Cu7Si in Fm-3m was studied in HSE06, where its lowest optical-branch frequency at the BZ center (negative for an imaginary mode) equals 82.10 cm^-1.
Ba2SiO4 in I4/mmm, no. 139 was studied in r²SCAN+D3(BJ), where its lowest optical-branch frequency at the BZ center (negative for an imaginary mode) equals -240.9 cm^-1, its mean clamped-ion dielectric constant equals 3.965, its n∞ (orientational average) equals 1.991 and its optical birefringence (extraordinary minus ordinary) equals -0.037. Experiment gives Ba2SiO4 (Pnma) a refractive index of 1.81 (at 589 nm, least principal value, immersion).
Te in P3121, no. 152 (+4.5% shear deformation between [0001] and [1-100]) was studied in vdW-DF3-opt1 (remark: doubtful: it relaxed to a cell whose proportions differ from the given one's by over 8%), where its lowest optical-branch frequency at the BZ center (negative for an imaginary mode) equals 77.63 cm^-1.
Within PBEsol, KTlPb2Cl6 in R3, no. 146 ((10-10) in-plane biaxial strain of +3%, no out-of-plane cell relaxation) is found to have a lowest optical-branch frequency at the BZ center (negative for an imaginary mode) of 34.39 cm^-1, a mean clamped-ion dielectric constant of 3.746 and a n∞ (orientational average) of 1.935.
Pd4Au in Immm, no. 71 (under biaxial strain of +0.5% in the (010) plane) was studied in r2SCAN, where its lowest optical-branch frequency at the BZ center (negative for an imaginary mode) equals 62.95 cm^-1.
Within BEEF-vdW, PdRhIn2 in Fm-3m, no. 225 is found to have a lowest optical-branch frequency at the BZ center (negative for an imaginary mode) of 97.00 cm^-1.
VCu3 in Pm-3m, no. 221 was studied in PBEsol, where its lowest optical-branch frequency at the BZ center (negative for an imaginary mode) equals 166.8 cm^-1.
H in Pa-3, no. 205 was studied in rVV10 (remark: doubtful: two programs disagree under rVV10), where its lowest optical-branch frequency at the BZ center (negative for an imaginary mode) equals 99.18 cm^-1.
TiPtAl2 in P4/mmm, no. 123 was studied in EAM (force field) (remark: doubtful: it relaxed to a cell whose proportions differ from the given one's by over 8%), where its lowest optical-branch frequency at the BZ center (negative for an imaginary mode) equals 99.32 cm^-1.
Within r2SCAN, Pt8NiPd in P4/m, no. 83 (remark: doubtful: the run may have ended in a false, metastable or unconverged electronic or spin state) is found to have a lowest optical-branch frequency at the BZ center (negative for an imaginary mode) of -212.1 cm^-1.
Within PBEsol, CsCu2F3 in Immm, no. 71 is found to have a lowest optical-branch frequency at the BZ center (negative for an imaginary mode) of -50.21 cm^-1.
Within LDA, Heusler NbRu2Ga is found to have a lowest optical-branch frequency at the BZ center (negative for an imaginary mode) of 192.7 cm^-1.
Within PBEsol, ordered GaP0.25As0.5Sb0.25 in Pmm2, no. 25 is found to have a lowest optical-branch frequency at the BZ center (negative for an imaginary mode) of 53.21 cm^-1, a directionally averaged lattice thermal conductivity κL at room temperature of 19.41 W/m·K and a mean κ_lat of the monoisotopic crystal at room temperature of 19.78 W/m·K.
MgCrCl6 in R-3, no. 148 was studied in HSE06, where its lowest optical-branch frequency at the BZ center (negative for an imaginary mode) equals 97.72 cm^-1.
Within PET-OMAD-S (machine-learned potential), La3SbAs2 in Immm, no. 71 is found to have a lowest optical-branch frequency at the BZ center (negative for an imaginary mode) of 27.06 cm^-1.
V4CrMo3 in Fmmm, no. 69 was studied in HSE06, where its lowest optical-branch frequency at the BZ center (negative for an imaginary mode) equals 172.3 cm^-1.
Within PBEsol, Zn4Ag3 in I4/mmm is found to have a lowest optical-branch frequency at the BZ center (negative for an imaginary mode) of 52.38 cm^-1.
Within HSE06, HgZnS2 in Pmn21 is found to have a lowest optical-branch frequency at the BZ center (negative for an imaginary mode) of 28.84 cm^-1.
Within PBEsol, SrO2 in Cmcm, no. 63 (+2.25% strain along the [001] axis, no transverse cell relaxation) is found to have a lowest optical-branch frequency at the BZ center (negative for an imaginary mode) of 101.3 cm^-1, a mean clamped-ion dielectric constant of 2.854 and a n∞ (orientational average) of 1.689.
YRh2NiB in P4/mmm, no. 123 was studied in PBEsol, where its lowest optical-branch frequency at the BZ center (negative for an imaginary mode) equals 98.26 cm^-1.
MgZr3N in Pmmm, no. 47 was studied in HSE06, where its lowest optical-branch frequency at the BZ center (negative for an imaginary mode) equals 148.6 cm^-1.
Within PBEsol, ilmenite CdSnO3 (uniaxially strained by -0.75% along [11-20]) is found to have a lowest optical-branch frequency at the BZ center (negative for an imaginary mode) of 102.9 cm^-1.
Within PBEsol, Rb2AgAsF6 in Fm-3m, no. 225 is found to have a lowest optical-branch frequency at the BZ center (negative for an imaginary mode) of -53.35 cm^-1, a mean clamped-ion dielectric constant of 3.119, a n∞ (orientational average) of 1.766 and an optical birefringence (extraordinary minus ordinary) of 0.000.
rutile-type IrO2 (+2.25% shear deformation between [100] and [001]) was studied in MACE-MPA-0 (machine-learned potential), where its lowest optical-branch frequency at the BZ center (negative for an imaginary mode) equals 131.8 cm^-1.